DFT results

At the DFT-PBEsol level, rhombohedral calcium molybdenum oxide (Ca3MoO6) (R3, rhombohedral) shows a modulus of rigidity (Hill average) of 53.05 GPa, an isotropic Young's modulus in the Voigt–Reuss–Hill (VRH) scheme of 137.7 GPa, a single-crystal elastic constant C11 of 216.9 GPa, a single-crystal elastic constant C12 of 102.7 GPa and a single-crystal elastic constant C13 of 70.81 GPa.
At the GFN1-xTB (tight binding) level, tetragonal tin silicide (SnSi5) (I-4m2, tetragonal) shows a modulus of rigidity (Hill average) of 36.87 GPa, an isotropic Young's modulus in the Voigt–Reuss–Hill (VRH) scheme of 96.05 GPa, a single-crystal elastic constant C11 of 139.0 GPa, a single-crystal elastic constant C12 of 39.95 GPa, a single-crystal elastic constant C13 of 62.99 GPa and a single-crystal elastic constant C33 of 120.2 GPa.
At the PET-OMAD-S (machine-learned potential) level, rhombohedral Ba-Ag compound Ba2Ag (R-3m, rhombohedral) shows a modulus of rigidity (Hill average) of 5.68 GPa, an isotropic Young's modulus in the Voigt–Reuss–Hill (VRH) scheme of 14.29 GPa, a single-crystal elastic constant C11 of 14.85 GPa, a single-crystal elastic constant C12 of 7.44 GPa, a single-crystal elastic constant C13 of 7.17 GPa and a single-crystal elastic constant C33 of 15.34 GPa.
According to PET-OMat-S (machine-learned potential), orthorhombic W-Ag compound W5Ag (Cmmm, orthorhombic) has a modulus of rigidity (Hill average) of 80.81 GPa, an isotropic Young's modulus in the Voigt–Reuss–Hill (VRH) scheme of 218.9 GPa, a ν_H of 0.354, a polycrystalline longitudinal sound velocity of 4.548 km/s, a polycrystalline transverse sound velocity of 2.159 km/s and a Debye temperature from elastic wave velocities of 284.6 K.
At the SevenNet-0 (machine-learned potential) level, rhombohedral Ti-Ag-Al compound Ti2AgAl3 (R-3m, rhombohedral) shows a modulus of rigidity (Hill average) of 46.37 GPa, an isotropic Young's modulus in the Voigt–Reuss–Hill (VRH) scheme of 122.8 GPa, a single-crystal elastic constant C11 of 181.3 GPa, a single-crystal elastic constant C12 of 83.47 GPa, a single-crystal elastic constant C13 of 78.95 GPa and a single-crystal elastic constant C33 of 204.8 GPa.
At the PET-OMAD-S (machine-learned potential) level, rhombohedral MgZn3S2Te2 (R3m, rhombohedral) shows a modulus of rigidity (Hill average) of 19.74 GPa, an isotropic Young's modulus in the Voigt–Reuss–Hill (VRH) scheme of 52.67 GPa, a single-crystal elastic constant C11 of 85.00 GPa, a single-crystal elastic constant C12 of 35.87 GPa, a single-crystal elastic constant C13 of 32.11 GPa and a single-crystal elastic constant C33 of 107.2 GPa.
At the PET-OMat-S (machine-learned potential) level, trigonal strontium calcium oxide (SrCa2O3) (P-3m1, trigonal) shows a modulus of rigidity (Hill average) of 65.21 GPa, an isotropic Young's modulus in the Voigt–Reuss–Hill (VRH) scheme of 159.4 GPa, a single-crystal elastic constant C11 of 179.9 GPa, a single-crystal elastic constant C12 of 54.59 GPa, a single-crystal elastic constant C13 of 51.31 GPa and a single-crystal elastic constant C33 of 187.4 GPa.
According to PET-OMAD-S (machine-learned potential), rhombohedral CuSnAsTe (R3m, rhombohedral) has a modulus of rigidity (Hill average) of 19.06 GPa, an isotropic Young's modulus in the Voigt–Reuss–Hill (VRH) scheme of 51.30 GPa, a single-crystal elastic constant C11 of 84.51 GPa, a single-crystal elastic constant C12 of 46.99 GPa, a single-crystal elastic constant C13 of 35.12 GPa and a single-crystal elastic constant C33 of 96.41 GPa.
According to DFT-PBEsol, orthorhombic rubidium tantalum oxide (RbTaO3) (Cmmm, orthorhombic) has a modulus of rigidity (Hill average) of 72.91 GPa, an isotropic Young's modulus in the Voigt–Reuss–Hill (VRH) scheme of 187.4 GPa, a ν_H of 0.285, a polycrystalline longitudinal sound velocity of 5.658 km/s and a polycrystalline transverse sound velocity of 3.102 km/s.
At the SevenNet-l3i5 (machine-learned potential) level, rhombohedral ruthenium copper bismuth oxide (RuCuBi2O6) (R3, rhombohedral) (remark: not the ground state) shows a modulus of rigidity (Hill average) of 22.03 GPa, an isotropic Young's modulus in the Voigt–Reuss–Hill (VRH) scheme of 55.75 GPa, a single-crystal elastic constant C11 of 128.6 GPa, a single-crystal elastic constant C12 of 91.96 GPa, a single-crystal elastic constant C13 of 13.00 GPa and a single-crystal elastic constant C33 of 22.66 GPa.
At the MACE-MPA-0 (machine-learned potential) level, rhombohedral cesium tin phosphide (CsSnP) (R3m, rhombohedral) shows a modulus of rigidity (Hill average) of 16.88 GPa, an isotropic Young's modulus in the Voigt–Reuss–Hill (VRH) scheme of 41.95 GPa, a single-crystal elastic constant C11 of 49.76 GPa, a single-crystal elastic constant C12 of 14.54 GPa, a single-crystal elastic constant C13 of 15.73 GPa and a single-crystal elastic constant C33 of 53.31 GPa.
According to LC-ωPBE, cubic barium zirconium palladium oxide (Ba2ZrPdO6) (Fm-3m, cubic) has a modulus of rigidity (Hill average) of 112.6 GPa, an isotropic Young's modulus in the Voigt–Reuss–Hill (VRH) scheme of 281.0 GPa, a single-crystal elastic constant C11 of 361.5 GPa, a single-crystal elastic constant C12 of 98.08 GPa, a single-crystal elastic constant C44 of 101.4 GPa and a ν_H of 0.248.
At the PET-OMat-S (machine-learned potential) level, Sc4Al3 (P6/mmm) shows a modulus of rigidity (Hill average) of 35.37 GPa, an isotropic Young's modulus in the Voigt–Reuss–Hill (VRH) scheme of 89.77 GPa, a single-crystal elastic constant C11 of 134.1 GPa, a single-crystal elastic constant C12 of 54.46 GPa, a single-crystal elastic constant C13 of 35.27 GPa and a single-crystal elastic constant C33 of 85.46 GPa.
At the PET-OMAD-S (machine-learned potential) level, chalcopyrite-type CuPN2 shows a modulus of rigidity (Hill average) of 96.97 GPa, an isotropic Young's modulus in the Voigt–Reuss–Hill (VRH) scheme of 253.3 GPa, a single-crystal elastic constant C11 of 299.8 GPa, a single-crystal elastic constant C12 of 165.4 GPa, a single-crystal elastic constant C13 of 174.7 GPa and a single-crystal elastic constant C33 of 337.5 GPa.
According to MACE-MPA-0 (machine-learned potential), rhombohedral MgZn4S4Te (R3m, rhombohedral) has a modulus of rigidity (Hill average) of 22.46 GPa, an isotropic Young's modulus in the Voigt–Reuss–Hill (VRH) scheme of 59.37 GPa, a single-crystal elastic constant C11 of 85.30 GPa, a single-crystal elastic constant C12 of 41.51 GPa, a single-crystal elastic constant C13 of 34.94 GPa and a single-crystal elastic constant C33 of 107.0 GPa.
At the Stillinger-Weber (force field) level, tetragonal Zn5SSe4 (I-4m2, tetragonal) shows a modulus of rigidity (Hill average) of 29.88 GPa, an isotropic Young's modulus in the Voigt–Reuss–Hill (VRH) scheme of 78.49 GPa, a single-crystal elastic constant C11 of 108.1 GPa, a single-crystal elastic constant C12 of 45.33 GPa, a single-crystal elastic constant C13 of 55.08 GPa and a single-crystal elastic constant C33 of 104.3 GPa.
At the PET-OMAD-S (machine-learned potential) level, rhombohedral yttrium zirconium arsenide (YZrAs2) (R-3m, rhombohedral) shows a modulus of rigidity (Hill average) of 55.86 GPa, an isotropic Young's modulus in the Voigt–Reuss–Hill (VRH) scheme of 142.9 GPa, a single-crystal elastic constant C11 of 172.8 GPa, a single-crystal elastic constant C12 of 61.06 GPa, a single-crystal elastic constant C13 of 85.54 GPa and a single-crystal elastic constant C33 of 162.0 GPa.
According to MACE-MPA-0 (machine-learned potential), Na3AuO (Pm-3m) has a modulus of rigidity (Hill average) of 21.08 GPa, an isotropic Young's modulus in the Voigt–Reuss–Hill (VRH) scheme of 52.56 GPa, a single-crystal elastic constant C11 of 63.69 GPa, a single-crystal elastic constant C12 of 19.99 GPa, a single-crystal elastic constant C44 of 20.59 GPa and a ν_H of 0.246.
According to MACE-MPA-0 (machine-learned potential), cubic Mg4SiGeO8 (F-43m, cubic) has a modulus of rigidity (Hill average) of 101.0 GPa, an isotropic Young's modulus in the Voigt–Reuss–Hill (VRH) scheme of 249.7 GPa, a single-crystal elastic constant C11 of 271.9 GPa, a single-crystal elastic constant C12 of 100.8 GPa, a single-crystal elastic constant C44 of 112.8 GPa and a ν_H of 0.236.
At the PET-OMAD-S (machine-learned potential) level, triclinic CsLiTeBrCl5 (P1, triclinic) shows a modulus of rigidity (Hill average) of 4.55 GPa, an isotropic Young's modulus in the Voigt–Reuss–Hill (VRH) scheme of 12.17 GPa, a highest zone-center phonon frequency of the computed cell of 299.3 cm^-1, a mixing enthalpy with respect to P312 CsLiTeCl6 and P312 CsLiTeBr6 of -1.071 meV/atom, a ν_H of 0.337 and a polycrystalline longitudinal sound velocity of 2.514 km/s.
At the DFT-r2SCAN level, cubic aluminum nitride (AlN) (F-43m, cubic) shows a modulus of rigidity (Hill average) of 133.8 GPa, an isotropic Young's modulus in the Voigt–Reuss–Hill (VRH) scheme of 331.9 GPa, a single-crystal elastic constant C11 of 311.5 GPa, a single-crystal elastic constant C12 of 163.6 GPa, a single-crystal elastic constant C44 of 198.9 GPa and a ν_H of 0.240. When AlN (P63mc) is measured, the shear modulus is 130 GPa (polycrystal, ultrasonic), the Young's modulus is 345 GPa (bulk value) and the Poisson's ratio is 0.25 (ceramic, 298 K).
According to PET-OMAD-S (machine-learned potential), hexagonal HfZrCSe (P-6m2, hexagonal) has a modulus of rigidity (Hill average) of 106.1 GPa, an isotropic Young's modulus in the Voigt–Reuss–Hill (VRH) scheme of 259.4 GPa, a single-crystal elastic constant C11 of 267.8 GPa, a single-crystal elastic constant C12 of 83.95 GPa, a single-crystal elastic constant C13 of 99.97 GPa and a single-crystal elastic constant C33 of 300.8 GPa.
According to MACE-MPA-0 (machine-learned potential), tetragonal Ca8SnGeP2 (I4/mmm, tetragonal) has a modulus of rigidity (Hill average) of 17.12 GPa, an isotropic Young's modulus in the Voigt–Reuss–Hill (VRH) scheme of 44.43 GPa, a highest zone-center phonon frequency of the computed cell of 190.9 cm^-1, a mixing enthalpy with respect to P4/mmm Ca4GeP and P4/mmm Ca4SnP of 4.635 meV/atom, a ν_H of 0.298 and a polycrystalline longitudinal sound velocity of 4.733 km/s.
According to PET-MAD-S 1.6 (machine-learned potential), monoclinic Cu2CdGeTeSSe2 (Cm, monoclinic) has a modulus of rigidity (Hill average) of 22.55 GPa, an isotropic Young's modulus in the Voigt–Reuss–Hill (VRH) scheme of 60.00 GPa, a highest zone-center phonon frequency of the computed cell of 315.3 cm^-1, a mixing enthalpy with respect to Fmm2 Cu2CdGeS2Se2 and Fmm2 Cu2CdGeTe2Se2 of 2.477 meV/atom, a ν_H of 0.330 and a polycrystalline longitudinal sound velocity of 4.001 km/s.